Computed values

At the GGA-PBEsol level, BaCuO$_{5}$Yb$_{2}$ [Pnma] shows a formation energy per atom of -2.47 eV atom⁻¹. According to rVV10, α-strontium phosphate [R$\bar{3}$m] has a formation energy per atom of -3.04 eV atom⁻¹. In the lab, it shows a formation enthalpy of -985.4 kcal/mol (298 K). According to r²SCAN, carlinite (thallium(I) sulfide) has a formation energy per atom of -0.44 eV atom⁻¹. Experimentally, Tl2S (anti-CdI2 type) has a formation enthalpy of -97 kJ/mol. According to SCAN, rock-salt strontium oxide has a formation energy per atom of -2.99 eV atom⁻¹. Experiment gives it a formation enthalpy of -591.1 kJ/mol. At the revPBE+D3 level, AuCu3-type uranium trialuminide shows a formation energy per atom of -0.06 eV atom⁻¹. In the lab, UAl3 (Pm-3m) shows a formation enthalpy of -27.3 kcal/mol (298 K). According to HSEsol, spinel mercury chromium selenide has a formation energy per atom of -0.76 eV atom⁻¹. At the rev-vdW-DF2 level, TiOCl [Pmmn] shows a formation energy per atom of -2.50 eV atom⁻¹. Measurements on TiOCl (Pmmn) find a formation enthalpy of -2.6 eV/atom (298 K). At the revPBE level, schafarzikite (FeO$_{4}$Sb$_{2}$) shows a formation energy per atom of -1.06 eV atom⁻¹. At the GGA-PBEsol level, B11 ZrAg [P4/nmm] shows a formation energy per atom of -0.16 eV atom⁻¹. According to B3LYP, brownmillerite dicalcium ferrite has a formation energy per atom of -2.50 eV atom⁻¹. Measurements on it find a formation enthalpy of -2140 kJ/mol (298 K, thermochemical tables). At the PBE0 level, bismuth silicon oxide (Bi$_{12}$SiO$_{20}$) [I23] shows a formation energy per atom of -1.31 eV atom⁻¹. At the revPBE level, CuGa$_{3}$K$_{2}$Se$_{6}$ [C2/c] shows a formation energy per atom of -0.78 eV atom⁻¹. According to r2SCAN+D4, skutterudite CeRu4Sb12 has a formation energy per atom of -0.41 eV atom⁻¹. According to MS2, cubic sodium tungstate has a formation energy per atom of -2.17 eV atom⁻¹. In the lab, Na2WO4 (Fd-3m) shows a formation enthalpy of -1543.9 kJ/mol. At the GGA-PBEsol level, Pb5S2I6 [C2/m] shows a formation energy per atom of -0.58 eV atom⁻¹. At the HSE06+D3 level, fluorite-type SrCl2 [Fm-3m] shows a formation energy per atom of -2.85 eV atom⁻¹. Experimentally, it has a formation enthalpy of -197.8 kcal/mol.